Computed values

Cs<sub>2</sub>AgMoCl<sub>6</sub> [Fm-3m] by r2SCAN+U+rVV10 => max. atomic moment 2.17 μB, saturation magnetic polarisation J<sub>s</sub> 0.00 T, energy of the lowest non-ferromagnetic order relative to the ferromagnetic state -3 meV per magnetic atom
Cs<sub>2</sub>ZnSn [Cmcm] by HSE06 => computed bandgap energy 1.06 eV
Li<sub>2</sub>VN<sub>2</sub> [Ibam] by r2SCAN => average volume per atom 10.7 Å³ per atom
AgCd<sub>2</sub>GaS<sub>4</sub> [Pmn2<sub>1</sub>] by HSEsol => average volume per atom 22.8 Å³ per atom [lab value: volume 23.30 Å³/atom (293 K, diffraction)]
AuICl [I-42d] by rev-vdW-DF2 => ΔE<sub>f</sub> -0.19 eV atom⁻¹
NaSmO<sub>2</sub> [Cccm] by HSE06 => ΔE<sub>f</sub> -2.76 eV atom⁻¹
Be<sub>2</sub>MoI<sub>2</sub>Cl<sub>5</sub> [Pma2] by r2SCAN+U => total magnetic moment per atom 0.00 μ_B/atom
LiYAs [P6<sub>3</sub>/mmc] by PBE => ΔE<sub>f</sub> -0.99 eV atom⁻¹
MnVF<sub>6</sub> [P2<sub>1</sub>/c] by r2SCAN => crystallographic density D<sub>x</sub> 3.44 g/cm^3, E<sub>hull</sub> (compound itself excluded from the hull) -17 meV atom⁻¹, cohesive energy of the solid 4.73 eV atom⁻¹
CoMnTeO<sub>6</sub> [P4<sub>2</sub>nm] by r2SCAN+U => computed bandgap energy 0.50 eV
Ti<sub>2</sub>Te<sub>3</sub> [P-3m1] by r2SCAN+rVV10 => ΔE<sub>f</sub> -0.73 eV atom⁻¹
Sr<sub>2</sub>AsF [Cmcm] by r2SCAN => computed bandgap energy 1.13 eV
YRhTe [P63mc] by r2SCAN+rVV10 => average volume per atom 21.6 Å³ per atom
SrLu<sub>2</sub>ZnO<sub>5</sub> [I4/mcm] by r2SCAN => total magnetic moment per atom 0.00 μ_B/atom
HfTi<sub>2</sub>Al [P4/mmm] by r2SCAN => ΔE<sub>f</sub> -0.24 eV atom⁻¹
LiScAl<sub>2</sub> [F-43m] by PBE => total magnetic moment per atom 0.00 μ_B/atom
Ca<sub>3</sub>U<sub>2</sub>O<sub>9</sub> [C2/c] by r2SCAN+rVV10 => crystallographic density D<sub>x</sub> 5.66 g/cm^3, cohesive energy of the solid 6.43 eV atom⁻¹
calcium metavanadate [C2/m] by r2SCAN+rVV10 => shear modulus μ 28 GPa, Young's modulus (Y) 66 GPa
Ti<sub>2</sub>NiBeP<sub>2</sub> [Pmn2<sub>1</sub>] by r2SCAN => shear modulus μ 102 GPa, Young's modulus (Y) 257 GPa
CsCrF<sub>3</sub> [P3<sub>1</sub>21] by r2SCAN => computed minimum direct band gap 1.48 eV
Sr2ScMoO6 [P-1] by r2SCAN+U => crystallographic density D<sub>x</sub> 5.30 g/cm^3, E<sub>hull</sub> (compound itself excluded from the hull) -38 meV atom⁻¹
SiPH<sub>6</sub>I [Pmn2<sub>1</sub>] by r2SCAN+D4 => average volume per atom 18.2 Å³ per atom
LuThBi [P4/nmm] by r2SCAN+rVV10 (remark: the magnetic order is undecided) => total magnetic moment per atom 0.11 μ_B/atom
Ca<sub>7</sub>Zr<sub>3</sub>Sb<sub>2</sub>O<sub>18</sub> [P3] by r2SCAN => crystallographic density D<sub>x</sub> 4.57 g/cm^3, E<sub>hull</sub> (compound itself excluded from the hull) 21 meV atom⁻¹, cohesive energy of the solid 6.02 eV atom⁻¹